With GGA-PBEsol, we obtain for GaInNAs [No. 156] an E_f of -0.1 eV atom⁻¹. Calculations on the (100) face of t-zirconium dioxide (8.9 Å film) with DFT-LDA yield an electron affinity of 2.3 eV. As measured, ZrO2 (phase not stated) has an electron affinity of 2.5 eV. Calculations on orthorhombic CoTe2 [Pnnm] with HSE yield a calculated bandgap of 0.0 eV. In the lab, it shows a band gap of 0 eV (a metal, no gap). Calculations on Lu2NbVO8 [I-4] with GGA-PBEsol yield a lattice parameter along the a axis of 5.047 Å. With PET-MAD-S 1.6 (machine-learned potential), we obtain for Ge substituting for Si in fluorite-type CoSi2 [Fm-3m] (1 in 16) a ΔE_sub of 0.7 eV. With PET-OMat-S (machine-learned potential), we obtain for VTaTe8 [No. 89] an atomic volume of 29 Å^3/atom. Calculations on HgCdMgTe3 [No. 21] with PET-MAD-S 1.6+D3(BJ) (machine-learned potential) yield an E_f of -0.6 eV atom⁻¹. With PET-OMAD-S (machine-learned potential), we obtain for the (110) face of cubic gallium(III) nitride (8.0 Å film) a surface energy per unit area of 1.9 J/m2. Calculations on the (10-10) surface of LiCd [R-3m] (6.1 Å film) with PBE+D3 yield a WF of 3.5 eV. Calculations on substitutional antimony on the tellurium site in alpha-germanium monotelluride (1 in 16) with MACE-MPA-0 (machine-learned potential) yield a ΔE_sub of 0.7 eV. Calculations on a (0001) thin film of Sn2Cr (about 7 Å thick) with GGA-PBEsol yield a magnetic moment of 1.1 μB/atom. With SevenNet-0 (machine-learned potential), we obtain for the (11-20) face of AlInS3 [No. 161] (9.4 Å film) a surface energy per unit area of 0.2 J/m2.